theta-aluminum(III) oxide, (001) facet, film thickness 21.7 Å | PBEsol | electron affinity (EA) 3.67 eV [expt.: Al2O3 (amorphous): electron affinity 3 eV]
Zr2NbCN2 (Imm2, orthorhombic), Cl dopant on a N site (Cl_{N}) (site 2 of 2), 1-in-10 replacement | PBEsol (remark: doubtful: it relaxed to a cell whose proportions differ from the given one's by over 8%) | ΔE_sub 3.71 eV
TeSe (C2), (100) surface, 22.3 Å film | HSE06@PBE | electron affinity (EA) 4.65 eV
1T-chromium ditelluride, Se dopant on a Te site (Se_{Te}), 1-in-18 replacement | rev-vdW-DF2 | cell parameter a 3.776 Å | unit-cell edge length c 6.049 Å | ⟨d⟩ from the doped site to its 3 NNs 2.463 Å | lattice volume change on a per-atom basis -1.231 %
Ta2WMo2 (Cm, monoclinic) | PBE | cell parameter a 13.17 Å | unit cell dimension b 4.549 Å | unit-cell edge length c 2.819 Å | density ρ 14.64 g/cm3 | average nearest-neighbor distance ⟨dNN⟩ 2.729 Å | interaxial angle β in the conventional cell 97.63 deg
NbPS (Immm) | PBEsol | volume per atom 15.8 Å^3/atom [expt.: volume 16.08 Å³/atom (diffraction)]
Fe3N (P6322), neutral Fe vacancy, 24-atom cell | PBE | average outward relaxation of the first-neighbor shell around the defect 0.009 Å | greatest distance moved by any host atom 0.104 Å
Ge2SSe, sheet | PBE | electron affinity (EA) 3.23 eV